crystal, space group, observed, functional, remark, result
L12 Cu3Au, -, "C11 = 190.7 GPa (single crystal), C12 = 135 GPa (L1_2, single crystal, 298 K); Cu3Au (fcc, Fm-3m): Young's modulus = 114.74 GPa (polycrystal)", HSE06+D3, -, isotropic modulus of rigidity 57.0 GPa; effective isotropic Young modulus Y 154 GPa; isotropic Poisson's ratio 0.348; elastic constant C11 205 GPa; elastic constant C12 150 GPa; elastic constant C13 150 GPa
Mo2C, Pbcn, -, r2SCAN, -, average volume per atom 12.5 Å3/atom
rock-salt PbSe, "Fm-3m, #225", "volume = 28.67 Å³/atom (298 K, diffraction)", "PBEsol, at 300 K with vibrations, on the crystal relaxed again in that", -, average volume per atom 28.9 Å3/atom
orthorhombic BaBr2, "Pnma, #62", -, PBE0, -, calculated Eg^dir 6.24 eV
hcp Re, "P63/mmc, #194", volume = 14.71 Å³/atom (diffraction), r2SCANh, -, average volume per atom 14.6 Å3/atom
rock-salt TmAs, Fm-3m, a = 5.711 Å (diffraction), B3LYP, -, lattice parameter a 5.791 Å
hexagonal LaOs2, "P63/mmc, #194", LaOs2 (Fd-3m): volume = 19.29 Å³/atom (diffraction), r2SCAN, -, average volume per atom 19.1 Å3/atom
geikielite (MgTiO3), R-3, "highest zone-centre phonon = 714 cm⁻¹ (powder, 293 K, Raman spectroscopy)", BEEF-vdW, without LO-TO splitting, highest phonon wavenumber at q = 0 (without LO–TO splitting) 689 cm⁻¹